{"compound": "monoclinic Ba2ThAg2Se5 (010) surface", "space_group": "C2/m, #12", "system": "film 4.3 angstroms in thickness", "method": "r²SCAN", "surface energy [J/m²]": 0.54}
{"compound": "cubic TiV2Ru", "space_group": "F-43m, #216", "system": "neutral titanium-site vacancy (v_Ti), 32-atom host supercell", "method": "HSE", "density of states within about 0.4 eV of the Fermi level [states/eV per atom]": 0.895}
{"compound": "B-vanadium pentoxide", "space_group": "C2/c, #15", "experiment": "V2O5 (orthorhombic layered (Pmmn)): optical gap = 2.3 eV (single crystal, 300 K, transmission EELS)", "method": "DD-r2SCANH", "calculated widest gap near the Fermi level [eV]": 2.801, "calculated gap between filled and empty levels [eV]": 2.801}
{"compound": "rhombohedral CsAuF6 (cesium hexafluoroaurate)", "space_group": "R-3m, #166", "system": "(11-20) slab, film 8.1 angstroms in thickness", "method": "HSE", "calculated smallest direct gap [eV]": 4.831}
{"compound": "orthorhombic Ni2Cu5Al", "space_group": "Pbam, #55", "system": "neutral nickel-site vacancy (V_Ni), 32-atom host supercell", "method": "GGA-PBEsol", "density of states within about 0.4 eV of the Fermi level [states/eV per atom]": 0.359}
{"compound": "CsRbCa2Bi2", "space_group": "P4mm", "system": "neutral Cs vacancy, 24-atom cell", "method": "GGA-PBEsol", "remark": "doubtful", "net spin moment of the cell [μB]": 0.474, "largest spin moment on one atom [μB]": 0.055}
{"compound": "tetragonal HfTiMoNi", "space_group": "P4mm, #99", "method": "rev-vdW-DF2", "remark": "doubtful: it includes the strain energy of another functional's geometry", "formation energy [eV per atom]": -0.28}
{"compound": "ordered SnS1.5Te0.5", "system": "bismuth substitutional on tin (Bi_Sn) (next to 4 S and 2 Te) in a sheet, site fraction 1/12", "method": "r²SCAN", "lattice constant a [Å]": 7.570, "lattice constant b [Å]": 13.17, "height between the outermost atoms [Å]": 3.836, "mean distance from the doped site to its 6 nearest neighbours [Å]": 2.826, "change in area per atom [%]": 0.662}
{"compound": "LaAg4Zn8", "space_group": "C2/m", "method": "GGA-PBEsol", "lattice constant a [Å]": 10.50, "lattice constant b [Å]": 8.999, "lattice constant c [Å]": 5.408}
{"compound": "monoclinic In5S7 (110) surface", "space_group": "C2/m, #12", "system": "film 3.6 angstroms in thickness", "method": "r²SCAN", "surface energy [J/m²]": 0.36}
{"compound": "monoclinic Au2Ag8In (001) surface", "space_group": "C2/m, #12", "system": "film 6.2 angstroms in thickness", "method": "HSE", "work function [eV]": 4.30}
{"compound": "trigonal SrPbZn2O2S2", "space_group": "P3m1, #156", "system": "nanosheet, 2-layer-thick film", "method": "rev-vdW-DF2", "mean distance to the nearest neighbour [Å]": 2.168, "height between the outermost atoms [Å]": 21.39, "mean spacing of the layers [Å]": 11.93}
{"compound": "tetragonal ordered Na2Cd0.5Hg0.5SnSe4", "space_group": "P-42m, #111", "method": "HLE17", "calculated band gap [eV]": 1.79}
{"compound": "tetragonal Fe4CoGa (110) surface", "space_group": "P4/mmm, #123", "system": "film 8.1 angstroms in thickness", "method": "r²SCAN", "density of states within about 0.2 eV of the Fermi level [states/eV per atom]": 0.583, "spin polarisation near the Fermi level [%]": -42.74, "largest spin moment on one atom [μB]": 3.003}
{"compound": "tetragonal Nb5Mo4Al", "space_group": "P4/mmm, #123", "system": "neutral antisite niobium on the molybdenum sublattice (Nb_Mo) (8-fold site), 40-atom simulation cell, with respect to the elemental phases", "method": "r²SCAN", "formation energy [eV]": 0.27}
{"compound": "cubic Ca3Ru4Ge4", "space_group": "I-43m, #217", "system": "neutral antisite germanium on the calcium sublattice (Ge_Ca), 44-atom host supercell", "method": "r²SCAN", "mean outward shift of the defect site's first shell of neighbours [Å]": -0.115, "largest shift of a host atom [Å]": 0.316}
{"compound": "Cs2Te3", "space_group": "Immm", "method": "r²SCAN", "lattice constant a [Å]": 4.456, "lattice constant b [Å]": 8.918, "lattice constant c [Å]": 11.18}
{"compound": "cubic WCr3", "space_group": "Fm-3m, #225", "system": "neutral antisite tungsten on the chromium sublattice (W_Cr) (next to 8 Cr), 32-atom host supercell", "method": "BEEF-vdW", "remark": "doubtful", "density of states within about 0.4 eV of the Fermi level [states/eV per atom]": 0.723, "net spin moment of the cell [μB]": 1.51}
{"compound": "rhombohedral SrRhF6", "space_group": "R-3m, #166", "method": "GGA-PBEsol", "volume [Å³ per atom]": 13.0}
{"compound": "monoclinic SrPd4Al8", "space_group": "C2/m, #12", "system": "gold substitutional on palladium (Au_Pd), site fraction 1/8", "method": "HSE", "substitution energy [eV]": 1.13}
{"compound": "rhombohedral Sc2GeN", "space_group": "R-3m, #166", "method": "optB88-vdW", "density of states within about 0.4 eV of the Fermi level [states/eV per atom]": 0.305}
{"compound": "trigonal In2Se (indium(I) selenide)", "space_group": "P-3m1, #164", "system": "(11-20) slab, film 8.1 angstroms in thickness", "method": "PET-MAD-S 1.6 (machine-learned potential)", "surface energy [J/m²]": 0.31}
{"compound": "monoclinic Sn2PtS2Se4", "space_group": "Cm, #8", "method": "DFT-LDA", "remark": "doubtful: it includes the strain energy of another functional's geometry", "formation energy [eV per atom]": -0.44}
{"compound": "orthorhombic Si7C5Ge2", "space_group": "Imm2, #44", "system": "neutral silicon-site vacancy (V_Si) (site 3 of 4), 28-atom host supercell", "method": "r²SCAN", "mean outward shift of the defect site's first shell of neighbours [Å]": 0.029, "largest shift of a host atom [Å]": 1.891}